PBE0@PBE gives InAl<sub>2</sub>N<sub>3</sub> in Cmc2<sub>1</sub>, no. 36 a theoretical band gap of 4.14 eV. HSE06 gives WMoSe<sub>4</sub> in P-6m2, no. 187 a theoretical smallest direct gap of 1.878 eV. Measurements on WMoSe4 (alloy, P63/mmc) find a smallest direct gap of 1.6 eV (80 K, reflectance). PBE gives a sheet of Zr4SSe7 a lattice constant a of 3.793 Å, a lattice constant b of 13.10 Å, a mean distance to the nearest neighbour of 2.667 Å, a height between the outermost atoms of 3.224 Å, a shortest distance from S to its first shell of neighbours of 2.565 Å and a longest distance from S to its first shell of neighbours of 2.570 Å. LDA predicts that Ru<sub>2</sub>FeV in Fm-3m, no. 225 (constrained to the Ru<sub>2</sub>FeSn lattice) has a net moment of 1.09 μB/atom. PBEsol gives Pb<sub>4</sub>S<sub>2</sub>SeTe in Cmmm, no. 65 a lattice constant a of 8.606 Å, a lattice constant b of 12.19 Å, a lattice constant c of 4.306 Å, a density of 8.084 g/cm³ and a mean distance to the nearest neighbour of 3.013 Å. Stillinger-Weber (force field) predicts that 4H-ZnS in P63mc (started as P63mc (form 2)) has a volume of 19.8 Å³/atom. In the lab, ZnS (P63mc) shows a volume of 19.81 Å³/atom (4-layer polytype, diffraction). PBE+D3(BJ) predicts that nevskite (bismuth monoselenide) (-0.8% isotropic strain within the (0001) plane) has a volume of 28.8 Å³/atom. Experiment gives unstrained BiSe (Fm-3m) a volume of 26.87 Å³/atom (diffraction). PBE predicts that rhombohedral Sr2LaRuO6 in #148 ((11-20)-plane biaxial strain: +1.5%) (remark: doubtful) has a mean electron mass of 0.83 m_e. GFN1-xTB (tight binding) gives SnGe10Si in Pm (remark: without LO-TO splitting) a top optical phonon of 318 cm-1. r2SCAN predicts that ilmenite-type MnNiO<sub>3</sub> has a largest spin moment on one atom of 2.830 μB. When MnNiO3 (R-3) is measured, the ordered moment is 2.2 μB (for Mn, neutron diffraction). HSE06 predicts that PbMg<sub>2</sub>N<sub>2</sub> in P-3m1, no. 164 (remark: doubtful: the step to a band edge, which was taken from another method's bands, may not hold here) has a theoretical band gap of 0.41 eV. SevenNet-l3i5+D3(BJ) (machine-learned potential) predicts that ferroelectric lithium metatantalate (-1.2% isotropic strain within the (0001) plane) has a volume of 10.5 Å³/atom. As measured, unstrained LiTaO3 (R3c) has a volume of 10.56 Å³/atom (diffraction).